First-principles data

Formula & Symmetry & Case & lab value & Method & Remark & Result \\
\hline
KNaSr2Cl6 & R3 & - & - & r2SCAN meta-GGA & doubtful & direction-averaged hole mass mh (harmonic mean) 1.775 mₑ \\
zirconium tin carbide & P6₃/mmc & in the unit cell of Zr₂GeC & unstrained Zr2SnC (211 MAX phase, P63/mmc): Young's modulus = 178 GPa & r2SCAN meta-GGA & - & VRH Young's modulus 275.8 GPa; C11 307.1 GPa; C12 127.7 GPa; C13 152.7 GPa; C33 363.7 GPa; C44 141.9 GPa \\
GaCd₂AgSe₄ & Cm & +1% biaxial strain parallel to (010) & - & SevenNet-0+D3(BJ) (machine-learned potential) & - & volume per atom 26.9 Å^3/atom \\
Ge3Sn6C & R3m & - & - & r2SCAN meta-GGA & - & density of states N(E) averaged over approximately EF ± 0.2 eV 0.123 states/eV per atom \\
Zr₂HfS₂Te₃Se & P1 & - & - & rVV10 & - & ΔHf -1.18 eV per atom \\
Fe₄Sr₂GeP₃ & Amm2 & - & - & PET-OMat-S (machine-learned potential) & - & ΔHf -0.69 eV per atom \\
Mo2O2ICl7 & P1 & +1.5% biaxial strain in the (100) plane & - & r2SCAN+rVV10 & - & strain energy 1.025 meV/atom; half-trace of the in-plane stress tensor (compression negative) 0.566 GPa \\
ordered Mg₀.₂₅Zn₀.₇₅Co & P4/mmm & - & - & DFT (PBEsol) & doubtful: the cell is unstable against strain in DFT & B0 146 GPa \\
HfZrPd12In2 & I4/mmm & - & - & DFT (PBEsol) & - & volume per atom 15.6 Å^3/atom \\
monoclinic benzene (C₆H₆) & - & - & - & MVS & - & calculated lowest direct bandgap 5.033 eV \\
BiYTl₂S₄ & P2/m & - & - & HSE06 hybrid DFT & - & calculated E_gap 1.41 eV \\
Ge₂S₃H₂ & R3̄ & +0.75% biaxial strain parallel to (0001) & - & r2SCAN+D3(BJ) & - & calculated E_gap 2.69 eV \\
Zr₂Hf₃N₄ & C2/m & pressurized to 7.5 GPa & - & rev-vdW-DF2 & - & calculated E_gap 0.00 eV \\
Al₈PAs₃Sb₄ & C2 & uniaxially strained by +1.5% along [010], zero transverse strain & - & r2SCAN meta-GGA & - & electron effective mass 0.34 mₑ \\
VTiMnSe₄ & Cm & 90° spin spiral & - & WC & - & magnetization M 0.00 μB per atom \\
Ta₅MgO₁₂ & C2 & - & - & r2SCAN meta-GGA & - & density ρ 7.856 g/cc; mean NN distance 1.911 Å; a 10.67 Å; unit cell dimension b 7.640 Å; lattice parameter c 6.233 Å; β angle of the conventional unit cell 111.1 ° \\
manganese aluminum boride MAB phase & - & - & ordered moment = 0.71 μB (for Mn, 1.6 K, neutron powder diffraction) & r2SCAN meta-GGA & - & density of states N(E) averaged over approximately EF ± 0.2 eV 0.319 states/eV per atom; spin polarization near EF 65.27 %; maximum spin magnetic moment on a single atom 0.533 μB \\
Zn₂NiMn & I4/mmm & pressurized to 3 GPa & - & HSE06 hybrid DFT & doubtful: it relaxed to a cell whose proportions differ from the given one's by over 8% & calculated E_gap 0.00 eV \\
Sn₃Ge₃Se₅Te & P4mm & - & - & SOGGA11 & - & ΔHf -0.27 eV per atom \\
C₈H₇BrO₂ & P1̄ & pressurized to 2 GPa & - & r2SCAN+D3(BJ) & - & calculated lowest direct bandgap 2.400 eV \\
Ba4CuO5 & I4/m & - & - & HSE06 hybrid DFT & - & calculated E_gap 2.81 eV \\
Mn₅MgTe₆ & P3m1 & - & - & LDA+U & - & magnetization M 2.08 μB per atom \\
C₈H₁₄O₄ & P1 & -1% biaxial strain parallel to (010) & - & rVV10 & - & maximum first-shell C–neighbour separation r_max 1.541 Å \\
Ti6InBi & Pm-3 & - & - & PET-MAD-S 1.6 (machine-learned potential) & - & B0 99 GPa \\